Calculated properties

formula  symmetry  case  functional  mean atomic volume [A^3/atom]  experiment
Heusler ZrCu₂Al  -  -  WC  15  -
SrCo₆As₄  P-6m2, No. 187  -  PBE  14  -
Ge2OF2  C2/m  -1% biaxial strain in the (001) plane  vdW-DF-cx  15  -
anatase TiO2  I41/amd  -1.6% biaxial strain in the (100) plane  Buckingham (force field)  11  unstrained TiO2 (I41/amd): volume = 11.35 Å³/atom (298 K, diffraction)
NiCoB₂  I-4m2, No. 119  -  PBE  8  -
Zn₂SSe  P-4m2, No. 115  uniaxial [100] strain of -1%  PBE+D3(BJ)  21  -
GeSi₅N₈  Pm, No. 6  (100) plane strained biaxially by -2.4%  r2SCAN  10  -
tetragonal PbTiO3  P4mm  -2.4% biaxial strain in the (110) plane  PBE  13  unstrained PbTiO3 (P4mm): volume = 12.67 Å³/atom (158 K, diffraction)
TiNbSi₂  Pmmm, No. 47  uniaxial [010] strain of -3%  LDA  14  -
In₂NSb  P-4m2, No. 115  -  PBEsol  24  -
ScCuOSe  Pmm2, No. 25  -  r2SCAN  16  -
B2 VRu  Pm-3m, No. 221  -  PBEsol  13  volume = 13.37 Å³/atom (diffraction)
Ge2SiC  P-4m2  +2% biaxial strain in the (100) plane  PBEsol  17  -
LiBiHf₂O₆  I-42m, No. 121  external pressure of 4 GPa  CHGNet 0.3.0 (machine-learned potential)  13  -
TiNbRu₄Al₂  R-3m, No. 166  (0001) plane strained biaxially by -0.5%  r2SCAN  14  -
Al₂Ga₃P₅  R3m, No. 160  -  PBEsol  20  -